DFT results

monoclinic Ba3Mg2As4 (barium magnesium arsenide) (C2/m) by PET-MAD-S 1.6 (machine-learned potential) (remark: without LO-TO splitting) → ω_max(Γ) 276 cm-1
TaPt (Pmma) by PET-OMAD-S (machine-learned potential) (remark: without LO-TO splitting) → ω_max(Γ) 179 cm-1
cubic Zr3GeO8 (P-43m) by rigid-ion Morse (force field) (remark: without LO-TO splitting) → ω_max(Γ) 901 cm-1
hexagonal CuS (copper sulfide) (P63mc), biaxially strained by -1.2% in the (0001) plane by PET-OMat-S (machine-learned potential) (remark: without LO-TO splitting) → ω_max(Γ) 322 cm-1; vs observed: CuS (hexagonal covellite, P63/mmc): highest zone-centre phonon = 474.6 cm⁻¹ (powder, nanostructure, Raman spectroscopy)
trigonal SrAg2Se2 (strontium silver selenide) (P-3m1) by DFT-r2SCAN (remark: without LO-TO splitting) → ω_max(Γ) 165 cm-1
Cd2Hg2S3Se (Amm2) by PET-MAD-S 1.6 (machine-learned potential) (remark: without LO-TO splitting) → ω_max(Γ) 281 cm-1
rhombohedral RbNa2YCl6 (rubidium sodium yttrium chloride) (R3) by DFT-r2SCAN (remark: without LO-TO splitting) → ω_max(Γ) 265 cm-1
tetragonal intermetallic RhPt2Sn (P4/mmm), uniaxially strained by -2.4% along [110] by DFT-HSE06 (remark: without LO-TO splitting) → ω_max(Γ) 216 cm-1
tetragonal BaO2 (I4/mmm) by DFT-r2SCAN (remark: without LO-TO splitting) → ω_max(Γ) 911 cm-1; vs observed: highest zone-centre phonon = 843 cm⁻¹ (powder, Raman)
BaCd2O3 (Immm) by DFT (LDA) (remark: without LO-TO splitting) → ω_max(Γ) 419 cm-1
cubic intermetallic HfRuRhGa (F-43m), biaxially strained by +4.5% in the (001) plane by N12 (remark: without LO-TO splitting) → ω_max(Γ) 213 cm-1
tetragonal Ti2Ge (titanium germanide) (I4/mcm) by DFT-PBEsol (remark: without LO-TO splitting) → ω_max(Γ) 350 cm-1
Sc3ZnAl2 (P4/mmm), +3% biaxial strain in the (110) plane by DFT-PBEsol (remark: without LO-TO splitting) → ω_max(Γ) 274 cm-1
rhombohedral ordered Mg0.75Hg0.25S0.5Se0.5 (R3m) by DFT-r2SCAN (remark: without LO-TO splitting) → ω_max(Γ) 372 cm-1
rhombohedral ordered Mg0.2Zn0.8S0.6Se0.4 (R3m) by DFT-PBEsol (remark: without LO-TO splitting) → ω_max(Γ) 381 cm-1
monoclinic GaAl4As2N3 (C2) by PET-OMAD-S (machine-learned potential) (remark: without LO-TO splitting) → ω_max(Γ) 630 cm-1
cubic Mg2Si, under 6 GPa by DFT-r2SCAN (remark: without LO-TO splitting) → ω_max(Γ) 332 cm-1; vs observed: Mg2Si (Fm-3m) at ambient pressure: highest zone-centre phonon = 266.9 cm⁻¹ (300 K, infrared-active TO mode)
NiAs-type SnCu (P63/mmc) by PET-OMat-S (machine-learned potential) (remark: without LO-TO splitting) → ω_max(Γ) 206 cm-1
cubic MoN2 (molybdenum nitride) (Fd-3m) by rev-vdW-DF2 (remark: without LO-TO splitting) → ω_max(Γ) 1160 cm-1
tetragonal AgMg2GaO4 (silver magnesium gallium oxide) (I-42m), sheared by +1.12% between the [001] and [100] axes by DFT-r2SCAN (remark: without LO-TO splitting) → ω_max(Γ) 651 cm-1
hexagonal intermetallic YZrCu2Ga2 (P-6m2) by PET-MAD-S 1.6 (machine-learned potential) (remark: without LO-TO splitting) → ω_max(Γ) 227 cm-1
Pd4Se (P-421c), +3.6% uniaxial strain along [001], other dimensions held by DFT-PBEsol (remark: without LO-TO splitting) → ω_max(Γ) 215 cm-1
orthorhombic intermetallic Au5Ag (Cmmm), uniaxially strained by +1% along [010] by DFT-r2SCAN (remark: without LO-TO splitting) → ω_max(Γ) 147 cm-1
hexagonal NaAgLiSb (sodium silver lithium antimonide) (P63mc) by WC (remark: without LO-TO splitting) → ω_max(Γ) 354 cm-1